compound, symmetry, system, lab value, theory, remark, result
PtNi₅ intermetallic, "P-6m2, #187", -1.5% (0001) biaxial strain, -, PBEsol, -, "density of states within about 0.2 eV of the Fermi level 1.979 states/eV per atom; spin polarisation near the Fermi level -81.43 %; largest spin moment on one atom 0.710 μB; energy relative to the unstrained cell 7.124 meV/atom; mean in-plane stress, positive in tension -6.595 GPa"
Mo₃RhAl₄ intermetallic, "Cmmm, #65", -, -, LDA, -, density of states within about 0.2 eV of the Fermi level 0.604 states/eV per atom
Rb2PdCuF6, Fm-3m, on the lattice of Rb2PdAgF6, -, LDA, -, density of states within about 0.2 eV of the Fermi level 0.401 states/eV per atom; largest spin moment on one atom 0.000 μB
1T-VSe2, P-3m1, +4.5% shear strain between [1-100] and [11-20], -, r2SCAN+D3(BJ), -, density of states within about 0.2 eV of the Fermi level 0.410 states/eV per atom; mean Fermi velocity 2.431 10⁵ m/s; spin polarisation near the Fermi level 76.02 %; largest spin moment on one atom 1.319 μB; energy relative to the unstrained cell 0.967 meV/atom; shear stress 0.852 GPa
Ti₃W intermetallic, "Immm, #71", -, -, TM, -, density of states within about 0.2 eV of the Fermi level 1.444 states/eV per atom; mean Fermi velocity 2.573 10⁵ m/s
CaNi₂SiAs, "I4mm, #107", -, -, WC, -, density of states within about 0.2 eV of the Fermi level 0.641 states/eV per atom
VAgZn2, P4/mmm, on the lattice of VAgAl2, -, r2SCAN, -, "density of states within about 0.2 eV of the Fermi level 0.544 states/eV per atom; mean Fermi velocity 4.262 10⁵ m/s; Drude plasma energy (mean over directions) 4.571 eV; Drude plasma energy (in the basal plane) 4.803 eV; Drude plasma energy (along c) 4.066 eV; resistivity times mean free path, ρλ (mean over directions) 12.59 10⁻¹⁶ Ω m²"
Ba₂Zn₄Al₂SiGe, "Amm2, #38", [001] axis strained uniaxially by -1.5%, -, r2SCAN+SOC, -, "density of states within about 0.2 eV of the Fermi level 0.365 states/eV per atom; energy relative to the unstrained cell 0.974 meV/atom; uniaxial stress, positive in tension -1.060 GPa"
Ga4N3As, P3m1, +3% uniaxial strain along [1-100], -, r2SCAN+SOC, -, "density of states within about 0.2 eV of the Fermi level 0.070 states/eV per atom; energy relative to the unstrained cell 6.819 meV/atom; uniaxial stress, positive in tension 5.546 GPa"
BaTeSe₂, "P4mm, #99", "+2% equibiaxial strain in (001), other strain components zero", -, HSE03, "doubtful: the k-mesh, or the interpolation on it, may be too coarse", density of states within about 0.2 eV of the Fermi level 0.209 states/eV per atom
Hf2Ta2CN, Cmmm, -, -, r2SCAN, -, "density of states within about 0.2 eV of the Fermi level 0.402 states/eV per atom; Drude plasma energy (mean over directions) 4.400 eV; resistivity times mean free path, ρλ (mean over directions) 13.77 10⁻¹⁶ Ω m²"
palladium copper antimonide (PdCu₄Sb), "F-43m, #216", under +3.38% shear between [001] and [110], -, optB86b-vdW, -, density of states within about 0.2 eV of the Fermi level 0.407 states/eV per atom; energy relative to the unstrained cell 1.967 meV/atom; shear stress 1.379 GPa
Mo₂GeSi₃, "P4mm, #99", -, -, HSE06, -, density of states within about 0.2 eV of the Fermi level 0.047 states/eV per atom; shear modulus (Hill average) 193.8 GPa; Young's modulus (Hill average) 448.2 GPa; Poisson's ratio (Hill average) 0.156; longitudinal speed of sound in a polycrystal 8.196 km/s; transverse speed of sound in a polycrystal 5.231 km/s
Ti2NbSb, Ama2, -, -, LDA, -, density of states within about 0.2 eV of the Fermi level 1.461 states/eV per atom
BaNi₂Cd intermetallic, "R-3m, #166", -, -, LDA, -, density of states within about 0.2 eV of the Fermi level 0.621 states/eV per atom; mean Fermi velocity 4.783 10⁵ m/s
Cu₂Br₃Cl, "Pm, #6", cell parameters taken from Ag₂Br₃Cl, -, rVV10, -, density of states within about 0.2 eV of the Fermi level 0.630 states/eV per atom; spin polarisation near the Fermi level -9.88 %; largest spin moment on one atom 0.420 μB
Heusler MnCo₂Ge, -, under an applied pressure of 7.5 GPa, "MnCo2Ge (Fm-3m) at ambient pressure: ordered moment = 3.25 μB (for Mn, XMCD)", MS2, -, density of states within about 0.2 eV of the Fermi level 0.328 states/eV per atom; mean Fermi velocity 4.857 10⁵ m/s; spin polarisation near the Fermi level 99.91 %; largest spin moment on one atom 3.056 μB
CsCl-type RhMn, -, -, "RhMn (tetragonal CuAu (L1_0) type, P4/mmm): ordered moment = 2.3 μB (for Mn, 77 K, neutron diffraction)", HSE06, -, density of states within about 0.2 eV of the Fermi level 0.467 states/eV per atom; spin polarisation near the Fermi level 6.67 %; largest spin moment on one atom 4.309 μB
Sc3C2, R-3m, -, -, HSE06, -, density of states within about 0.2 eV of the Fermi level 0.187 states/eV per atom; elastic constant C11 227.2 GPa; elastic constant C12 63.20 GPa; elastic constant C13 14.01 GPa; elastic constant C33 100.9 GPa; elastic constant C44 0.10 GPa
TiNbRu₃Ga intermetallic, "Amm2, #38", [001] axis strained uniaxially by +1.5%, -, HSEsol, -, "density of states within about 0.2 eV of the Fermi level 0.109 states/eV per atom; energy relative to the unstrained cell 3.302 meV/atom; uniaxial stress, positive in tension 4.961 GPa"
C40 TaSi2, P6422, -, -, WC, -, density of states within about 0.2 eV of the Fermi level 0.369 states/eV per atom
Mo₂Zn intermetallic, "P-3m1, #164", cell parameters taken from Mo₂Al, -, HSE03, -, density of states within about 0.2 eV of the Fermi level 0.266 states/eV per atom; mean Fermi velocity 6.498 10⁵ m/s
gamma-TiCu, "P4/nmm, #129", "+3% equibiaxial strain in (110), other strain components zero", -, PBEsol, -, "density of states within about 0.2 eV of the Fermi level 0.636 states/eV per atom; mean Fermi velocity 3.744 10⁵ m/s; energy relative to the unstrained cell 24.94 meV/atom; mean in-plane stress, positive in tension 8.923 GPa"
GeSnS₃Te, "P3m1, #156", "-1.5% equibiaxial strain in (0001), other strain components zero", -, r2SCAN+rVV10, -, density of states within about 0.2 eV of the Fermi level 0.303 states/eV per atom
K3O4F, I4/mmm, -, -, PBEsol, -, density of states within about 0.2 eV of the Fermi level 1.217 states/eV per atom
Au₃Ag₂In intermetallic, "P-6m2, #187", under +2.25% shear between [11-20] and [0001], -, WC, -, density of states within about 0.2 eV of the Fermi level 0.280 states/eV per atom; energy relative to the unstrained cell 0.843 meV/atom; shear stress 0.685 GPa
PdGa₅ intermetallic, "P-62m, #189", -, -, BEEF-vdW, doubtful, density of states within about 0.2 eV of the Fermi level 0.360 states/eV per atom
titanium molybdenum phosphide (TiMoP), "Pmmn, #59", -, -, rVV10, -, density of states within about 0.2 eV of the Fermi level 0.667 states/eV per atom
GaAl3N3As, Cm, -, -, r2SCAN, -, density of states within about 0.2 eV of the Fermi level 0.071 states/eV per atom
MnPtCu2, I4/mmm, -, -, BLYP, -, density of states within about 0.2 eV of the Fermi level 0.425 states/eV per atom; mean Fermi velocity 5.688 10⁵ m/s; spin polarisation near the Fermi level -19.45 %; largest spin moment on one atom 3.632 μB
W3VC4, Pmm2, -, -, BEEF-vdW, -, density of states within about 0.2 eV of the Fermi level 0.454 states/eV per atom
titanium tungsten niobium carbide (TiW₂NbC₄), "Pmm2, #25", -, -, HISS, -, density of states within about 0.2 eV of the Fermi level 0.293 states/eV per atom